DFT results

LDA predicts that ordered In0.5Ga0.5Se [R3m] (+4.5% uniaxial strain along [1-100]) (remark: without LO-TO splitting) has a highest optical phonon frequency at Γ of 264 cm⁻¹.
PBE+D3(BJ) gives Sb8Te9 [R-3m] (-1% uniaxial strain along [11-20]) an average volume per atom of 31 A^3/atom. As measured, unstrained Sb8Te9 (R-3m) has a volume of 31.85 Å³/atom (293 K, diffraction).
PBEsol predicts that In5N2As3 [C2] has a calculated E_gap of 0.0 eV.
MACE-MPA-0 (machine-learned potential) gives YGe2NbO8 [I-4] a stiffness matrix element C44 of 52.35 GPa, a Poisson's ratio (Hill) of 0.332, a longitudinal wave speed c_L in a polycrystal of 6.972 km s⁻¹, a polycrystalline transverse sound velocity of 3.499 km s⁻¹ and a Debye temperature (elastic) of 524.9 K.
SevenNet-l3i5 (machine-learned potential) predicts that CoPt3Ni2 [C2/m] has a formation energy from the elements of 0.0 eV/atom.
SCAN gives B3 AlSb (on the lattice of GaSb) (remark: without LO-TO splitting) a highest optical phonon frequency at Γ of 329 cm⁻¹. Experimentally, unstrained AlSb (F-43m) has a highest zone-centre phonon of 319 cm⁻¹ (infrared reststrahlen reflectivity).
r²SCAN predicts that pyrophanite (MnTiO3) [R-3] (-4.5% biaxial strain in the (0001) plane, other dimensions held) (remark: doubtful) has an effective mass of electrons of 2.25 m_e.
SCAN gives zinc-blende InSb (remark: doubtful: it includes the strain energy of another functional's geometry) an energy per atom referenced to the P4/mmm structure of -305.0 meV per atom.
PBE+D3(BJ) predicts that ordered GaTe0.5Se0.5 [P3m1] has a lowest q = 0 optical phonon frequency ν_opt (minus sign if imaginary) of 20.96 cm⁻¹.
r²SCAN predicts that CdSe [P63/mmc] has an average volume per atom of 27 A^3/atom. When CdSe (P63mc) is measured, the volume is 28.05 Å³/atom (diffraction).
PBEsol predicts that m-ZrO2 (+2% uniaxial strain along [001]) has a maximum first-shell bond length around zirconium of 2.276 Å and an average Poisson strain of -0.466 %.
PET-MAD-S 1.6 (machine-learned potential) predicts that SrPbZr2S6 [Pmm2] has a bulk modulus B of 50 GPa.